DFT results

BiSbSe2Te, two-dimensional crystal | PBE | electron effective mass: 0.11 m_e
NaRb3H4 [C2] | r2SCAN (remark: doubtful) | reciprocal of the direction-averaged inverse hole effective mass: 1.901 m_e
TaHfC [P3m1] | WC | N(E) within ~0.2 eV of EF: 0.936 states/eV per atom | average vF: 3.018 10⁵ m/s
CoPt2Ni [Pmmm], biaxial ε∥ = +3%, (100) plane | PET-OMat-S (machine-learned potential) | E_strain: 26.94 meV atom⁻¹ | average of the two in-plane principal stresses (tension taken as positive): 10.47 GPa
Cd2MnTe3 [Cm], uniaxially strained by +3% along [010] | PBEsol | lattice parameter a: 7.660 angstrom | cell parameter along the b axis: 4.662 angstrom | length of lattice vector c: 10.91 angstrom | mass density: 5.648 g/cm3 | mean nearest-neighbour (NN) spacing: 2.734 angstrom | d_min(Cd–first shell): 2.787 angstrom
SnGe3TeSe3 [Pm], biaxial ε∥ = +2.4%, (001) plane | GW (G₀W₀@PBE) | computed bandgap: 1.05 eV
L11 PtCu | PBEsol | V/N: 13.5 Å³ per atom
Ta2O5 [Cmmm], uniaxially strained by +2.4% along [010] | HSE06@PBE | computed Eg^dir: 4.661 eV [experimental value: unstrained Ta2O5 (Amm2): band gap = 4.0 eV (powder, diffuse reflectance)]
Si2C3 [I-4m2], under +1.8% shear between [110] and [001] | PBE | mean nearest-neighbour (NN) spacing: 1.812 angstrom | d_min(C–first shell): 1.705 angstrom | distance from carbon to the furthest atom in its first coordination sphere: 1.877 angstrom
Sn3S4Se2 [P3m1] | LAK | electron effective mass: 0.37 m_e
PtCo7Ge7Si [Cm], -1% biaxial strain in the (010) plane | PBEsol | V/N: 12.9 Å³ per atom
Hg2Cd [I4/mmm] | SCAN | N(E) within ~0.2 eV of EF: 0.270 states/eV per atom